trigonal NiSr₈Y [No. 164]; r2SCAN meta-GGA; cell volume per atom 48.3 Å³/atom
tetragonal AgLaOS [No. 129]; r²SCAN+D4; cell volume per atom 18.6 Å³/atom; vs experiment: volume 18.74 Å³/atom (diffraction)
monoclinic As₄O₇Rb₂ [No. 5]; r2SCAN meta-GGA; cell volume per atom 21.7 Å³/atom
cubic Al₂LiNi [No. 225]; GGA-PBE; cell volume per atom 12.8 Å³/atom
Sr5CaGe2H4 [Amm2]; r²SCANh; cell volume per atom 24.6 Å³/atom
tetragonal rubidium hexafluorobismuthate (RbBiF₆) [No. 78]; r2SCAN meta-GGA; cell volume per atom 18.5 Å³/atom; vs experiment: RbBiF6 (R-3): volume 16.93 Å³/atom (diffraction)
tetragonal BFe₄P [No. 124]; r2SCAN meta-GGA; cell volume per atom 10.4 Å³/atom
tetragonal Al₂BaSe₄ [No. 97]; r2SCAN meta-GGA; cell volume per atom 29.2 Å³/atom
tetragonal AuCs₂F₆Rb [No. 139]; r²SCAN+rVV10; cell volume per atom 21.4 Å³/atom
hexagonal Cl₂HLu [No. 194]; rev-vdW-DF2; cell volume per atom 18.4 Å³/atom
UTi2O6 [C2/m]; r2SCAN meta-GGA; cell volume per atom 12.5 Å³/atom; vs experiment: volume 12.45 Å³/atom (diffraction)
tetragonal Bi₂CdS₄ [No. 122]; r²SCAN+rVV10; cell volume per atom 25.9 Å³/atom
trigonal Br₆Mg₂Sr [No. 162]; HSE06+D3; cell volume per atom 29.0 Å³/atom
tetragonal FeO₆P₂ [No. 121]; r²SCAN+U; cell volume per atom 19.7 Å³/atom; vs experiment: FeO6P2 (C2/c): volume 12.09 Å³/atom (295 K, diffraction)
cubic Co₂GeSc [No. 225]; GGA-PBE; cell volume per atom 13.2 Å³/atom
orthorhombic K₂PdTe₂ [No. 71]; HSE06 hybrid DFT; cell volume per atom 33.0 Å³/atom